[r2SCAN] YTa₃V₂Fe₁₂ in I4̄m2: bulk elastic modulus = 141 GPa
[r²SCAN+rVV10] SrCaThTe₄ in P2/m: bulk elastic modulus = 27 GPa
[r2SCAN] Ba₂Ru₃O₉ in I23: bulk elastic modulus = 93 GPa
[r2SCAN] TaVMn₂Sb₂ in P4̄m2: bulk elastic modulus = 97 GPa
[r2SCAN] PbY₂ZrO₆ in C2: bulk elastic modulus = 128 GPa
[r2SCAN] BeB2N2 in R-3m: bulk elastic modulus = 301 GPa
[PBEsol] CoCuBe in P4/mmm: bulk elastic modulus = 189 GPa
[r2SCAN] Mg₂ZrB₄O₁₀ in Pc: bulk elastic modulus = 189 GPa
[r²SCAN+rVV10] Na₂TeI₆ in P2₁/c: bulk elastic modulus = 15 GPa
[r²SCAN+rVV10] Pm₃TlN in Pm3̄m: bulk elastic modulus = 87 GPa
[r2SCAN] NaHF₂ (sodium bifluoride) in R3̄m: bulk elastic modulus = 38 GPa
[r2SCAN] Rb₂GeF₆ (rubidium hexafluorogermanate) in Immm: bulk elastic modulus = 20 GPa
[r²SCAN+U] Sr₂FeAlO₅ in Ima2: bulk elastic modulus = 132 GPa
[r2SCAN] KBiTc₂O₆ in R3: bulk elastic modulus = 135 GPa
[r2SCAN] CrB2 in R-3m: bulk elastic modulus = 239 GPa [experiment: CrB2 (P6/mmm): bulk modulus 240.2 GPa (single crystal, 300 K, rectangular parallelepiped resonance)]
[r2SCAN] VNi₆Si in P4/mmm: bulk elastic modulus = 238 GPa